Simulation summary

| compound | space group | case | method | remark | result | experiment |
|---|---|---|---|---|---|---|
| Cs₆OCl₄ | R3̄c, rhombohedral | - | LAK | - | electron effective mass 0.44 m_e | - |
| dicopper sulfide | I4₁/amd, tetragonal | +2.25% (001) biaxial strain, out-of-plane dimension fixed | PBEsol | doubtful | energy relative to the unstrained cell 8.532 meV/atom | - |
| Al₃ScO₆ | R3, rhombohedral | - | PBEsol | - | lattice constant a 4.918 Å; lattice constant c 13.22 Å; density 3.992 g/cm³; mean distance to the nearest neighbour 1.887 Å; shortest distance from Al to its first shell of neighbours 1.861 Å; longest distance from Al to its first shell of neighbours 1.997 Å | - |
| NbTaY₂O₈ | P4̄m2, tetragonal | - | mBJ | - | computed smallest direct gap 3.222 eV | - |
| TiNb3Ru4 | P4/mmm | - | PBEsol | - | density of states within about 0.2 eV of the Fermi level 1.130 states/eV per atom | - |
| MnCoSb2As2 | Pm | at 4 GPa | LDA | - | volume 16.8 Å³/atom | - |
| GaAlIn₂O₆ | R3, rhombohedral | (0001) plane strained biaxially by -1% | PET-MAD-S 1.6 (machine-learned potential) | - | energy relative to the unstrained cell 3.063 meV/atom; mean in-plane stress, positive in tension -4.705 GPa | - |
| CuCo₂Ru₃ | Pm, monoclinic | uniaxial [010] strain of -3%, laterally clamped | PBE | - | magnetic moment 0.40 μB/atom | - |
| calcium nitride fluoride | P3̄m1, trigonal | - | PBE | - | volume 16.0 Å³/atom | - |
| RuBiFe2O6 | R3 | at 3 GPa | LAK | - | density of states within about 0.2 eV of the Fermi level 0.452 states/eV per atom; spin polarisation near the Fermi level -99.90 %; largest spin moment on one atom 3.983 μB | - |
| Heusler InCo₂Fe | Fm3̄m, cubic | at 6 GPa | PET-OMat-S (machine-learned potential) | without LO-TO splitting | highest zone-center phonon 247 cm-1 | - |
| TaTi2C3 | P-6m2 | - | PBE | - | density of states within about 0.4 eV of the Fermi level 0.265 states/eV per atom | - |
| ordered Hf₀.₅Zr₀.₅Se₂ | R3̄m, rhombohedral | (0001) plane strained biaxially by -0.5% | PBEsol | - | strain normal to the (0001) plane 0.372 % | - |
| silicon(IV) oxide | P6₂22, hexagonal | (0001) plane strained biaxially by -2% | HSE06@PBE | - | computed band gap 7.39 eV | unstrained SiO2 (amorphous, fused silica): band gap 8.9 eV |
| ZnMg₂O₃ | C2/m, monoclinic | (010) plane strained biaxially by -2% | rigid-ion Morse (force field) | - | volume 9.1 Å³/atom | - |
| B3P2As | Cmc21 | - | r2SCAN | - | hole mass (harmonic mean over directions) 0.320 m_e | - |
| ZnCdMg₄As₄ | Pm, monoclinic | - | PW91 | - | electron effective mass 0.06 m_e | - |
| beta-Si3N4 | P63/m | -1.2% biaxial strain in the (0001) plane | PBEsol | - | energy relative to the unstrained cell 5.195 meV/atom; mean in-plane stress, positive in tension -6.723 GPa | - |
| CoRhRu₂ | P2/m, monoclinic | - | MACE-MPA-0 (machine-learned potential) | - | formation energy 0.15 eV/atom | - |
| ordered Ga₀.₅Al₁.₅O₃ | Cm, monoclinic | - | HSE06@PBE | - | computed band gap 5.11 eV | Ga0.5Al1.5O3 (alloy, R-3c): band gap 7.88 eV (film, XPS energy-loss onset) |
| V₂ZrHf₂O₁₀ | R3m, rhombohedral | - | vdW-DF | - | magnetic moment 0.13 μB/atom | - |
| stannite AZTS | - | - | PBE0@PBE | - | computed band gap 2.01 eV | - |
| AlNiTi | Amm2, orthorhombic | uniaxial [010] strain of +3%, laterally clamped | LDA | - | mean distance to the nearest neighbour 2.456 Å; shortest distance from Ni to its first shell of neighbours 2.350 Å; longest distance from Ni to its first shell of neighbours 2.871 Å | - |
| NiMoHf | Imma, orthorhombic | (001) plane strained biaxially by -0.5% | PBEsol | - | volume 15.4 Å³/atom | - |
| TiHfSr₂O₆ | P4/mmm, tetragonal | - | revPBE | - | volume 13.5 Å³/atom | - |
| Al₃CuPtTi | Amm2, orthorhombic | at 6 GPa | r2SCAN | - | volume 13.9 Å³/atom | - |
| ordered Sn₀.₂₅Si₀.₇₅C | Amm2, orthorhombic | - | SevenNet-l3i5 (machine-learned potential) | - | bulk modulus 190 GPa | - |
| GaTh | Pnma, orthorhombic | -1.5% [001] uniaxial strain | r2SCAN | - | lattice constant a 16.52 Å; lattice constant b 4.140 Å; lattice constant c 5.981 Å; density 9.802 g/cm³; mean distance to the nearest neighbour 2.874 Å; shortest distance from Th to its first shell of neighbours 3.120 Å | GaTh (Pnma): a = 16.346, b = 4.136, c = 6.053 Å (diffraction, on the paper's own axes) |
| wurtzite SiGe | P63mc | +2.4% uniaxial strain along [11-20], other dimensions held | GFN1-xTB (tight binding) | - | computed band gap 0.25 eV | Si0.5Ge0.5 (alloy, amorphous): optical gap 1.43 eV (film, hydrogenated a-Si,Ge:H, about 50 at.% Ge, magnetron sputtered, Tauc plot) |
| VTa₃O₁₀ | Pm, monoclinic | - | r²SCANh | - | computed band gap 2.63 eV | - |
| MnCoPtNi | Pmmm | +3% biaxial strain in the (001) plane, other dimensions held | PBEsol | doubtful | density of states within about 0.2 eV of the Fermi level 1.205 states/eV per atom; spin polarisation near the Fermi level -16.14 %; energy relative to the unstrained cell 16.52 meV/atom; mean in-plane stress, positive in tension 8.491 GPa | - |
| ordered Zr₀.₅Hf₀.₅O₂ | P3̄m1, trigonal | - | PBE+D3(BJ) | - | density 6.567 g/cm³; mean distance to the nearest neighbour 2.111 Å; lattice constant a 3.248 Å; lattice constant c 9.235 Å; mean distance from the Hf site to its 6 nearest neighbours 2.112 Å | - |